Calculated properties

Crystal, Space group, experimental value, Method, Result
Bi2Se3, P21/c, Bi2Se3 (R-3m): volume 28.38 Å³/atom (diffraction), r2SCAN+rVV10, atomic volume 29.6 Å³/atom
Co4NiIr5(101), P2/c, -, r2SCAN, work function Φ 5.16 eV
SrCrO2, P4/mmm, -, r2SCAN+U, theoretical density 5.22 g/cc; decomposition energy (negative if stable) 37 meV per atom
Zn2ZrGeN4, Pc, -, r2SCAN, atomic volume 11.8 Å³/atom
gamma-GaSe, -, GaSe (P63/mmc): volume 24.24 Å³/atom (diffraction), vdW-DF-cx, atomic volume 24.5 Å³/atom
Mg2RhH5, P4/nmm, -, r2SCAN, atomic volume 8.9 Å³/atom
In9B, P-31m, -, r2SCAN, formation enthalpy 0.21 eV per atom
Nb3InBi, P-6m2, -, r2SCAN+rVV10, theoretical density 8.99 g/cc; decomposition energy (negative if stable) 219 meV per atom; cohesive energy per atom 4.98 eV per atom; electronic density of states at the Fermi level N(E_F) 0.82 per eV per atom
InGa3Se6, P1, -, r2SCAN+rVV10, atomic volume 25.9 Å³/atom
Ga3ZrO6, R-3, -, r2SCAN, calculated energy gap 3.22 eV
NiCu3Au4, P4/mmm, -, r2SCAN, bulk modulus B_0 164 GPa
CdIn2GeAs4(210), P-42m, -, r2SCAN+rVV10, γ_surf 0.75 J/m^2
GeTaS4, C2/m, -, r2SCAN+rVV10, theoretical density 4.77 g/cc; decomposition energy (negative if stable) 105 meV per atom; cohesive energy per atom 4.82 eV per atom; electronic density of states at the Fermi level N(E_F) 0.12 per eV per atom
Zr9C8Sb2(0001), R-3m, -, r2SCAN, work function Φ 4.99 eV
Zn2MnO4, Imma, -, r2SCAN+U+rVV10, calculated direct gap E_g^dir 1.30 eV
Zr3MoN5, C2/m, -, r2SCAN, atomic volume 11.7 Å³/atom
CsCe(CO3)2, C2/c, -, r2SCAN+rVV10, bulk modulus B_0 56 GPa
LaGe3N5, P212121, -, r2SCAN, calculated direct gap E_g^dir 3.10 eV
FeVO4, P-421m, FeVO4 (P-1): density 3.68 g/cm³, r2SCAN+U, theoretical density 4.73 g/cc; decomposition energy (negative if stable) 83 meV per atom
Ti5ReO12, P2/c, -, r2SCAN+U, modulus of rigidity (G) 61 GPa; tensile modulus 164 GPa
Lu4O5, P-3, -, r2SCAN, atomic volume 15.0 Å³/atom
La2MgGeO6(112), P21/c, -, r2SCAN, γ_surf 1.26 J/m^2
PtSnS2, P21/c, -, r2SCAN+rVV10, magnetic moment 0.00 μB per atom
VCoB4, R3m, -, r2SCAN, theoretical density 5.38 g/cc; decomposition energy (negative if stable) 143 meV per atom; cohesive energy per atom 6.05 eV per atom; electronic density of states at the Fermi level N(E_F) 0.38 per eV per atom